{"formula": "GeTe (germanium(II) telluride)", "case": "isolated sheet", "xc": "LDA", "wavenumber of the lowest-lying optical phonon at the Brillouin zone centre (negative if imaginary) [cm-1]": 58.04}
{"formula": "BeZnO₂", "sg": "Pmn2₁, No. 31", "case": "(001) biaxial strain, ε = -3%", "xc": "SevenNet-l3i5 (machine-learned potential)", "strain-induced change in total energy [meV/atom]": 17.80, "⟨σ∥⟩ (tension positive) [GPa]": -10.55}
{"formula": "NiAs-type manganese monoselenide", "sg": "P6₃/mmc, No. 194", "xc": "SevenNet-l3i5 (machine-learned potential)", "volume [Å³ per atom]": 19, "measured": "MnSe (P63mc): volume = 24.70 Å³/atom (diffraction)"}
{"formula": "HfNiSi4", "sg": "R-3m", "xc": "LDA", "remark": "doubtful: it includes the strain energy of another functional's geometry", "enthalpy of formation [eV atom⁻¹]": -0.4}
{"formula": "MnNiP₂S₆", "sg": "C2, No. 5", "xc": "rev-vdW-DF2", "remark": "doubtful: the gap is so narrow that the bands may be inverted", "hole effective mass (harmonic mean over directions) [m0]": 0.736}
{"formula": "BaAg₂O₂", "sg": "I4₁/amd, No. 141", "case": "(110) biaxial strain, ε = -0.5%", "xc": "GGA-PBEsol", "strain along the (110) plane normal [%]": 0.731}
{"formula": "BaSrMg₄As₄", "sg": "P3̄m1, No. 164", "xc": "PET-MAD-S 1.6 (machine-learned potential)", "wavenumber of the lowest-lying optical phonon at the Brillouin zone centre (negative if imaginary) [cm-1]": 60.16}
{"formula": "19H-carborundum", "case": "(0001) biaxial strain, ε∥ = +3%, ε⊥ = 0", "xc": "Tersoff (force field)", "strain-induced change in total energy [meV/atom]": 32.99, "⟨σ∥⟩ (tension positive) [GPa]": 15.95}
{"formula": "MnB₂ (manganese diboride)", "sg": "P6/mmm, No. 191", "case": "P = 20 GPa", "xc": "GGA-PBEsol", "relative change in volume ΔV/V0 [%]": -6.612}
{"formula": "Al₄AsPSb₂", "sg": "Pm, No. 6", "xc": "CHGNet 0.3.0 (machine-learned potential)", "volume [Å³ per atom]": 25}
{"formula": "rock-salt yttrium monotelluride", "xc": "LAK", "remark": "without LO-TO splitting", "highest Γ-point phonon frequency [cm-1]": 162}
{"formula": "Mo₂S₃Se", "sg": "P3m1, No. 156", "case": "+0.5% [112̄0] uniaxial strain", "xc": "HSE06@PBE", "calculated bandgap energy [eV]": 1.2, "measured": "Mo2S3Se (alloy, P63/mmc): optical gap = 1.79 eV (1 layer, photoluminescence)"}
{"formula": "AuInSn", "sg": "Cm, No. 8", "case": "(001) biaxial strain, ε = +1%", "xc": "LDA", "volume [Å³ per atom]": 23}
{"formula": "In₂BSb₃", "sg": "P3̄m1, No. 164", "xc": "GGA-PBEsol", "K0 [GPa]": 49}
{"formula": "rock-salt tantalum(IV) carbide", "xc": "AM05", "volume [Å³ per atom]": 11, "measured": "volume = 11.04 Å³/atom (diffraction)"}
{"formula": "SiGe", "sg": "Pmma, No. 51", "case": "shear strain of +5.4% between the [010] and [100] directions", "xc": "B3PW91", "calculated bandgap energy [eV]": 1.1, "measured": "Si0.5Ge0.5 (alloy, amorphous): optical gap = 1.43 eV (film, hydrogenated a-Si,Ge:H, about 50 at.% Ge, magnetron sputtered, Tauc plot)"}